Computed values

## CaMnO₂ in Pmmm, periodic 3/3 multilayer
HSE06 hybrid DFT results
largest on-site spin moment: 4.584 μ_B

## Sr2FeRuO6 in Fm-3m
HSE06 hybrid DFT results
largest on-site spin moment: 4.138 μ_B

## Rb2MnBr2Cl2 in I4/mmm, 1 + 1 superlattice
MGGAC results
remark: not the ground state
largest on-site spin moment: 4.587 μ_B

## CeCuSi in P6₃/mmc
TASK results
largest on-site spin moment: 0.741 μ_B
expt.: ordered moment 1.25 μB (polycrystal, for Ce, 2.5 K, neutron powder diffraction)

## Mn₂Ga₂Se₅, 2D slab, double layer, interlayer rotation 180°, Se over a subsurface Se site
HSE06 hybrid DFT results
largest on-site spin moment: 4.596 μ_B

## Gd₂MoO₂ in I4/mmm
HSE06 hybrid DFT results
largest on-site spin moment: 6.865 μ_B

## LaGdTa2O8 in P2, 1 + 1 superlattice
mBEEF results
largest on-site spin moment: 6.824 μ_B

## MnCdSe₂ in P6̄m2, periodic 2/2 multilayer
r2SCAN meta-GGA results
remark: not the ground state
largest on-site spin moment: 4.363 μ_B